Computed values

[r2SCAN] RhMoSi in Pnma, no. 62: shear modulus μ = 117 GPa, elastic modulus (E) = 305 GPa
[r2SCAN] TiTa3B4 in Cm: shear modulus μ = 223 GPa, elastic modulus (E) = 528 GPa
[HSE06] CuTmTe2 in P3m1, no. 156: κ_L along a at room temperature (HSE06, BTE) = 2.92 W/(m K), κ_L along b at room temperature (BTE, HSE06) = 2.92 W/(m K), κ_L,c (300 K, BTE, HSE06) = 2.33 W/(m K), Λ_50 at room temperature (phonon BTE, HSE06) = 56.2 nm, mean phonon thermal conductivity κ_ph at room temperature for isotopically pure material (Boltzmann transport, HSE06) = 2.74 W/(m K), four-phonon scattering fraction for heat-carrying phonons at room temperature (BTE, HSE06) = 12.0 %
[r2SCAN] ordered V2In0.5Al0.5C in P-6m2, no. 187: density = 6.11 g/cm3, decomposition energy (negative if stable) = 15 meV per atom, cohesion energy = 5.49 eV atom⁻¹, N(E_F) = 0.61 per eV per atom
[the Boltzmann equation for a metal (r²SCAN, scaled by Ziman's formula, with PBEsol's spin-orbit correction)] Mo8Ta in I4/mmm, no. 139, spin-orbit: if heavy: ρ_ph(77 K) from Ziman's formula (r2SCAN, with any SOC correction) = 0.78 micro-ohm cm
[Meep, on r²SCAN with the gap of VASP's r²SCAN+rVV10] CrGaSe3 in Pnma, no. 62, gap: own, wavelength: 365, period: 100, width: 30, height: 150: wire grid polarizer contrast ratio at 365 nm = 18.3 dB, WGP transmission T (λ = 365 nm) = 71 %
[r²SCAN+rVV10] CuSbP2Se6 in R-3, no. 148: E_form = -0.17 eV atom⁻¹
[r2SCAN] Ba2LaWO6 in P4/mnc: average volume per atom = 16.0 Å^3/atom
[isotropic Eliashberg theory in r²SCAN] IrCa3Si3 in Cmcm, no. 63: r2SCAN-based critical temperature within the isotropic Migdal–Eliashberg formalism = 0.1 K
[r²SCANh] CuTaO3 in C2/m: calculated minimum direct band gap = 2.64 eV, density = 7.08 g/cm3, decomposition energy (negative if stable) = 39 meV per atom [expt.: CuTaO3 (R-3c): band gap 2.23 eV (powder, diffuse reflectance)]
[r2SCAN] ZrMnIr in Imma, (110) surface: surface formation energy = 2.29 J/m2
[r²SCAN, at 300 K with vibrations] SrRh5As2 in Immm: phonon-corrected volume V at room temperature from the r2SCAN meta-GGA = 17.03 Å^3/atom